Computed values

1. WB [P21/m]: HSE06 hybrid DFT average volume per atom 10.3 Å³ per atom; vs lab value: WB (I41/amd): volume = 10.27 Å³/atom (diffraction)
2. Co2CdO3 [P3m1]: r2SCAN+rVV10 (remark: not the ground state) average volume per atom 12.9 Å³ per atom
3. SnZrO4 [I-4m2], (001) in-plane biaxial strain of +1.6%: r2SCAN meta-GGA average volume per atom 14.3 Å³ per atom
4. CdI2-type SiS2 [P-3m1], +0.75% uniaxial deformation along [11-20]: PBEsol+D3 average volume per atom 17.5 Å³ per atom; vs lab value: unstrained SiS2 (I-42d): volume = 21.34 Å³/atom (diffraction)
5. K2CdSnS4 [I-4], at 2 GPa: r2SCAN meta-GGA average volume per atom 26.7 Å³ per atom
6. MgTi2Mo [P4/mmm]: optB88-vdW average volume per atom 17.6 Å³ per atom
7. Zn2HgCdSe4 [Cm], -1% uniaxial deformation along [100]: PET-MAD-S 1.6+D3(BJ) (machine-learned potential) average volume per atom 25.3 Å³ per atom
8. Pt2ZrS2Te4 [P3m1]: optPBE-vdW average volume per atom 25.5 Å³ per atom
9. Pt3Cs2Se4 [Fmmm]: HSE06 hybrid DFT average volume per atom 30.7 Å³ per atom
10. IrAg2In3 [P2/m]: SCAN+rVV10 average volume per atom 18.6 Å³ per atom
11. Bi2LuO4Cl [P4/mmm]: PET-OMat-S (machine-learned potential) average volume per atom 16.8 Å³ per atom; vs lab value: volume = 16.18 Å³/atom (diffraction)
12. pyrite-type SnO2, +0.5% uniaxial deformation along [111]: HSE06 hybrid DFT average volume per atom 11.0 Å³ per atom; vs lab value: unstrained SnO2 (P42/mnm): volume = 11.92 Å³/atom (diffraction)
13. BeCd2ZnTe4 [R3m]: r2SCAN meta-GGA average volume per atom 30.3 Å³ per atom
14. Ru2Ni2CaBaGe4 [C222]: BEEF-vdW average volume per atom 19.4 Å³ per atom
15. L11 NiCu [R-3m]: MACE-MPA-0 (machine-learned potential) average volume per atom 11.4 Å³ per atom
16. Al2In3P2Sb3 [R3m]: r2SCAN+SOC average volume per atom 28.9 Å³ per atom
17. AlCd2AgSe4 [I-42m]: MN15 average volume per atom 26.3 Å³ per atom
18. Al2Ga2Te5Se [P1]: DFT-LDA average volume per atom 29.5 Å³ per atom
19. Pd2Ta [Immm]: PET-OMat-S (machine-learned potential) average volume per atom 15.9 Å³ per atom; vs lab value: volume = 15.36 Å³/atom (diffraction)
20. YAuTe2 [R3m]: HSE06+D3(BJ) average volume per atom 31.7 Å³ per atom
21. GeFBr [C2/m]: rVV10 average volume per atom 23.8 Å³ per atom
22. Si4CGe3 [Amm2]: DFT (PBEsol) average volume per atom 18.3 Å³ per atom
23. TaLiO2 [P6_3/mmc]: DFT (PBEsol) average volume per atom 9.4 Å³ per atom
24. CaAlLaAg [P4mm]: HSE06 hybrid DFT average volume per atom 27.0 Å³ per atom